{"compound": "BaAu2O2", "space_group": "I41/amd", "method": "G0W0 with spin-orbit coupling", "calculated electronic band gap [eV]": 2.65}
{"compound": "MoO3", "space_group": "P63/m", "measured": "MoO3 (orthorhombic alpha-MoO3, Pnma): band gap 3.2 eV", "method": "r2SCAN+U", "calculated electronic band gap [eV]": 3.29}
{"compound": "RbB4CN3", "space_group": "C2/c", "method": "HSE06", "calculated electronic band gap [eV]": 2.20}
{"compound": "ordered In0.5Al0.5BO3", "space_group": "R-3", "method": "evGW0", "calculated electronic band gap [eV]": 7.42}
{"compound": "SrTi(BO3)2", "space_group": "R-3", "method": "HSE06", "calculated electronic band gap [eV]": 4.86}
{"compound": "Ba3O(O2)2", "space_group": "I4mm", "method": "HSE06", "calculated electronic band gap [eV]": 3.06}
{"compound": "ordered Hf0.5Ti0.5O2", "space_group": "P-1", "measured": "Hf0.5Ti0.5O2 (orthorhombic, Pbcn): optical gap 3.42 eV (film, annealed, indirect allowed transition, XPS Hf:Ti 0.38:0.62, optical absorption)", "method": "HSE06", "calculated electronic band gap [eV]": 4.96}
{"compound": "NaReN2", "space_group": "R3m", "method": "HSE06", "calculated electronic band gap [eV]": 0.79}
{"compound": "BaCaSiO4", "space_group": "Pnma", "method": "HSE06", "calculated electronic band gap [eV]": 6.46}
{"compound": "Ba9Hg2Te9", "space_group": "I4/mmm", "method": "HSE06", "calculated electronic band gap [eV]": 1.63}
{"compound": "KLiTa4Te3", "space_group": "Cmcm", "method": "r²SCAN", "calculated electronic band gap [eV]": 0.00}
{"compound": "BaCdHfTe4", "space_group": "Ama2", "method": "HSE06", "calculated electronic band gap [eV]": 2.68}